Simulation summary

Co1 Ni3 (I4/mmm, #139) by LDA → mean atomic volume 10 Å³ per atom
In1 S1 Sb1 Te2 (Imm2, #44) by vdW-DF-C09 → N(E) within ~0.2 eV of EF 0.482 states/eV per atom
Cu2 Lu1 O2 Sc1 Se2 (P4mm, #99), P = 5 GPa by LC-ωPBE → theoretical smallest valence-to-conduction band gap at the same k-point 7.348 eV
Ag2 Cu2 Zn1 (R-3m, #166), in the Pt2Cu2Zn lattice by r²SCAN+rVV10 → theoretical Eg 0.0 eV
La1 O6 Ru1 Sr2 (P-1, #2) by r²SCAN → ΔHf -2.7 eV atom⁻¹
TaNb2Co8Al (R3m), +1% uniaxial strain along [0001] by PBEsol → N(E) within ~0.4 eV of EF 1.341 states/eV per atom, highest spin moment of any atom 0.008 μ_B, strain energy Es 1.200 meV atom⁻¹, longitudinal stress in uniaxial tension (+) or compression (−) 3.256 GPa
MoAu3 (I4/mmm) by SevenNet-0 (machine-learned potential) → bulk modulus K 168 GPa
Fe1 Ni1 (Pm-3m, #221), in the FePd lattice by vdW-DF-cx → total magnetic moment per atom 1.8 μB per atom; vs experiment: unstrained Fe1 Ni1 (alloy, Fm-3m): saturation moment per atom = 1.64 μB (magnetic induction)
C10H14O4Pt (P-1, #2) by r²SCAN+rVV10 (remark: doubtful) → hole effective mass (harmonic mean over directions) 2.174 mₑ
Co3 Ge1 Mn2 (P63/mmc, #194) by PBEsol → ΔHf 0.0 eV atom⁻¹
Bi1 Sc3 Se2 (Immm, #71) by PET-OMAD-S (machine-learned potential) → lowest optical phonon frequency at Γ (imaginary shown as negative) 49.26 cm^-1
Ir8 Ni1 (I4/mmm, #139) by PET-OMat-S (machine-learned potential) → GH 184.2 GPa, E_Hill 462.6 GPa, elastic modulus C11 574.6 GPa, elastic modulus C12 159.6 GPa, elastic modulus C13 212.9 GPa, elastic modulus C33 518.3 GPa
H-phase Ti2AlC, biaxial ε∥ = +1.5%, (10-10) plane by vdW-DF-C09 → N(E) within ~0.2 eV of EF 0.349 states/eV per atom
Na2BrI, sheet by PBEsol (remark: doubtful) → ionization potential 6.2 eV
Al1 In1 La2 O6 (R-3, #148) by SevenNet-0 (machine-learned potential) → mean atomic volume 13 Å³ per atom
Ge1 La1 Mn2 Si1 (I4mm, #107), biaxial ε∥ = +0.5%, (001) plane by MS-PBEl → mean atomic volume 18 Å³ per atom
Cu1 Ni1 Zr4 (I422, #97) by r²SCAN → mass per unit volume 7.236 g/cm³, mean nearest-neighbor separation 2.719 Å, length of lattice vector a 6.575 Å, unit-cell edge length c 5.172 Å, average Cu-site bond length (10 nearest neighbors) 2.746 Å
F7 K1 Mn2 (Cmmm, #65) by TM → N(E) within ~0.2 eV of EF 0.134 states/eV per atom, degree of spin polarisation around EF 100 %, highest spin moment of any atom 3.707 μ_B
Mg2HgZnS4 (I-42m), +1.5% shear strain between [100] and [001] by HSE06 → theoretical smallest valence-to-conduction band gap at the same k-point 2.797 eV, hole effective mass (harmonic mean over directions) 0.507 mₑ, strain energy Es 0.518 meV atom⁻¹, shear stress component 0.487 GPa
Cr1 Mn3 Zr4 (P4/mmm, #123) by rMS-RPBEl → N(E) within ~0.2 eV of EF 1.006 states/eV per atom, degree of spin polarisation around EF -67.94 %, highest spin moment of any atom 2.323 μ_B
AgNCO (P21/m) by HSE06+D3 → theoretical smallest valence-to-conduction band gap at the same k-point 4.650 eV
Se6 W1 Zr3 (R-3, #148) by PET-OMat-S (machine-learned potential) → mean atomic volume 22 Å³ per atom
Co2 Sn5 Y4 (C2/m, #12), biaxial ε∥ = +1%, (010) plane by SOGGA11 → N(E) within ~0.4 eV of EF 0.673 states/eV per atom
rocksaline MgWN2, +2% biaxial strain parallel to (0001), zero out-of-plane strain by MACE-MPA-0 (machine-learned potential) → strain energy Es 10.59 meV atom⁻¹, half-trace of the in-plane stress tensor (compression negative) 8.038 GPa